DFT results

Mo1 Se2 [Pnnm]
functional: r2SCAN+rVV10
enthalpy of formation: -0.44 eV atom⁻¹
observed: Mo1 Se2 (P63/mmc): formation enthalpy -234.2 kJ/mol, or -0.8091 eV/atom (powder, 298.15 K, fluorine-combustion calorimetry)

Br2 F2 K2 Pd1 [Cm]
functional: r2SCAN meta-GGA
enthalpy of formation: -1.85 eV atom⁻¹

Bi5 K1 Ti3 [P6/mmm]
functional: r2SCAN meta-GGA
enthalpy of formation: -0.34 eV atom⁻¹

LiBi2SbO6 [R3]
functional: DFT (PBEsol)
enthalpy of formation: -1.49 eV atom⁻¹

Cd1 In4 Lu2 Sn1 [I4/mmm]
functional: r2SCAN+rVV10
enthalpy of formation: -0.41 eV atom⁻¹

Co1 H6 Na1 Ra1 [F-43m]
functional: r2SCAN meta-GGA
enthalpy of formation: -0.40 eV atom⁻¹

F5 H4 Na9 [C2/m]
functional: HSE06+D3
enthalpy of formation: -1.76 eV atom⁻¹

Ir1 Ni3 Te6 Tl2 [P-3m1]
functional: r2SCAN+rVV10
enthalpy of formation: -0.25 eV atom⁻¹

Ge1 K2 [I4/mcm], without spin polarization
functional: r2SCAN meta-GGA
enthalpy of formation: 0.08 eV atom⁻¹

H3 Li2 Na1 [P-3m1]
functional: r2SCAN meta-GGA
enthalpy of formation: -0.37 eV atom⁻¹

Bi4 Na2 Pd1 Sr1 [P4/nmm]
functional: r2SCAN+rVV10
enthalpy of formation: -0.51 eV atom⁻¹

Na2C2 [I41/acd]
functional: r2SCAN meta-GGA
enthalpy of formation: 0.11 eV atom⁻¹
observed: formation enthalpy 17.18 kJ/mol (298 K)

Al1 Br1 S1 [Pca21]
functional: r2SCAN+rVV10
enthalpy of formation: -1.26 eV atom⁻¹

AgBi(IO3)4 [Cc]
functional: r2SCAN+rVV10
enthalpy of formation: -0.53 eV atom⁻¹

As2 Cu1 Li3 Mn1 [Pmm2]
functional: r2SCAN meta-GGA
enthalpy of formation: -0.57 eV atom⁻¹

Au4 Hf1 [C2/c]
functional: r2SCAN meta-GGA
enthalpy of formation: -0.39 eV atom⁻¹

Bi1 Hg1 Rb1 Se3 [Cmcm]
functional: r2SCAN+rVV10
enthalpy of formation: -0.68 eV atom⁻¹

Li8 O6 Te1 [R-3]
functional: r2SCAN meta-GGA
enthalpy of formation: -1.79 eV atom⁻¹

Li1 Na1 O1 [Cmce]
functional: r2SCAN+U
enthalpy of formation: -1.61 eV atom⁻¹

H8 K1 N3 [C2221]
functional: r2SCAN+D3
enthalpy of formation: -0.40 eV atom⁻¹

CoPdBe2 [P4/mmm]
functional: r2SCAN meta-GGA
enthalpy of formation: -0.40 eV atom⁻¹

NiCd4 [Im-3m]
functional: r2SCAN meta-GGA
enthalpy of formation: -0.01 eV atom⁻¹

In1 O16 Sb4 Y3 [P2]
functional: HSE06 hybrid DFT
enthalpy of formation: -2.21 eV atom⁻¹

Sc1 Zr1 [P-6m2]
functional: r2SCAN meta-GGA
enthalpy of formation: 0.03 eV atom⁻¹

P1 Rh1 Y3 [Cmcm]
functional: r2SCAN meta-GGA
enthalpy of formation: -1.00 eV atom⁻¹

Li8 O6 Zr1 [R-3]
functional: HSE06 hybrid DFT
enthalpy of formation: -2.28 eV atom⁻¹
observed: formation enthalpy -3564.8 kJ/mol (298 K)

Ge2 I2 Se1 [R-3m]
functional: r2SCAN+D4
enthalpy of formation: -0.23 eV atom⁻¹

K2NaPO4 [I-4]
functional: r2SCAN+rVV10
enthalpy of formation: -2.40 eV atom⁻¹

Ga2 H1 N2 Sr3 [I4/mmm]
functional: r2SCAN meta-GGA
enthalpy of formation: -0.65 eV atom⁻¹

La2 O6 S1 [I-42m]
functional: r2SCAN+D4
enthalpy of formation: -2.93 eV atom⁻¹

I2 Te4 Zn5 [P-4m2]
functional: optB86b-vdW
enthalpy of formation: -0.45 eV atom⁻¹

scheelite-type LiTbMo2O8 [I-4]
functional: r2SCAN meta-GGA
enthalpy of formation: -2.62 eV atom⁻¹